First-principles data

Crystal	Symmetry	Case	Theory	Remark	Result	experiment
CuNa2SbI6	P4/m, #83	-	PET-MAD-S 1.6 (machine-learned potential)	without LO-TO splitting	highest-frequency Γ mode without LO–TO splitting 137 cm-1	-
SrLaZnSbO6	F-43m	-	PBEsol+U	-	lowest optical phonon frequency at Γ (imaginary shown as negative) -222.6 cm-1	-
Ba2La2CdO6	I4/mmm, #139	-	DFT-PBEsol	-	E_f -2.46 eV atom⁻¹	-
Cs2NaAlCl6	Fm-3m	-	DFT-PBE	-	G_H 11.41 GPa; VRH-averaged elastic modulus E 28.75 GPa; elastic constant C11 33.94 GPa; elastic constant C12 12.90 GPa; elastic constant C44 12.05 GPa	-
W2Se3S	-	sheet, -1% biaxial strain in its plane	GFN1-xTB (tight binding)	-	strain energy 2.497 meV per atom; average in-plane stress (tensile positive) -1.326 N/m	-
Al3Te4	Fd-3m, #227	-	DFT-PBEsol	-	mass per unit volume 5.094 g/cc; ⟨d_NN⟩ 2.693 angstrom; a-axis length 11.55 angstrom; mean radius of the first coordination shell around the aluminum site 2.767 angstrom	-
LiMnO2	P2/c, #13	-	PBE0	-	maximum site-projected spin moment 3.702 Bohr magnetons	LiMnO2 (Pmmn): ordered moment 3.69 μB (for Mn, at 11 K, by neutron diffraction, on a powder)
NaLiNbO2	P3m1, #156	-	PBE+D3(BJ)	-	E_f -1.75 eV atom⁻¹	-
InGaSeTe	Ima2, #46	-3.6% biaxial strain in the (001) plane, other dimensions held	DFT-r2SCAN	-	⟨d_NN⟩ 2.789 angstrom; shortest bond length from Te to its first coordination sphere 2.804 angstrom; distance from Te to its farthest first-shell neighbor 2.804 angstrom	-
full-Heusler Ni2MnGe	-	-	PW91	-	net spin moment 0.97 μB/atom	-
TiSO5	Pnma, #62	+1.6% biaxial strain in the (001) plane	DFT-PBEsol	doubtful	effective mass of electrons 1.04 m₀	-
Ta3W4Ag	Pm, #6	at 15 GPa	DFT (LDA)	-	density of electronic states g(E) within roughly 0.2 eV on either side of the Fermi level 0.642 states/eV per atom	-
KAgAlF5	Pmmm	-	DFT-PBEsol	doubtful	hole effective mass (harmonic mean over directions) 4.845 m₀	-
pyrochlore Cd2Os2O7	-	-3% uniaxial strain along [111]	PET-OMAD-S (machine-learned potential)	-	strain energy 8.317 meV per atom; uniaxial normal stress (compression negative) -7.250 GPa	-
AlVO4	Cmmm, #65	-	LAK	-	hole effective mass (harmonic mean over directions) 1.767 m₀	-
InGaAl2P4	R3m	-3% biaxial strain in the (0001) plane	PET-OMAD-S (machine-learned potential)	-	strain energy 20.53 meV per atom; ⟨σ_∥⟩ (tension positive) -5.297 GPa	-
Al6PAs2Sb3	P3m1, #156	+2.25% biaxial strain in the (0001) plane, other dimensions held	DFT (LDA)	-	hole effective mass (harmonic mean over directions) 0.240 m₀; strain energy 12.05 meV per atom; ⟨σ_∥⟩ (tension positive) 3.244 GPa	-
SrAl2ZrO6	Imm2, #44	at 3 GPa	DFT-PBE	-	a-axis length 5.330 angstrom; b-axis lattice constant 7.463 angstrom; length of lattice vector c 5.249 angstrom; mass per unit volume 5.230 g/cc; ⟨d_NN⟩ 1.964 angstrom; shortest bond length from Al to its first coordination sphere 1.847 angstrom	-
H4MnO2Br2	C2/m, #12	+3% uniaxial strain along [010]	DFT-PBEsol	not the ground state; doubtful	effective mass of electrons 1.97 m₀	-
Cu3Au-type HfRh3	-	-3.6% biaxial strain in the (001) plane	DFT-r2SCAN	without LO-TO splitting	highest-frequency Γ mode without LO–TO splitting 232 cm-1	-
Al2PAs	P3m1, #156	+1.2% shear strain between [1-100] and [0001]	DFT-PBE	doubtful	effective mass of electrons 0.32 m₀	-
Ga4AlN5	I-4m2, #119	+1.5% biaxial strain in the (100) plane	DFT-PBE	-	hole effective mass (harmonic mean over directions) 0.395 m₀; strain energy 6.050 meV per atom; ⟨σ_∥⟩ (tension positive) 5.628 GPa	-
SnGe4C	C2	-	SevenNet-l3i5 (machine-learned potential)	-	atomic volume 20.5 Å3/atom	-
W3S4Se2	-	free-standing 2D crystal, +1.5% uniaxial strain along a shortest lattice vector	DFT-PBEsol	-	calculated band gap E_g 1.78 eV	-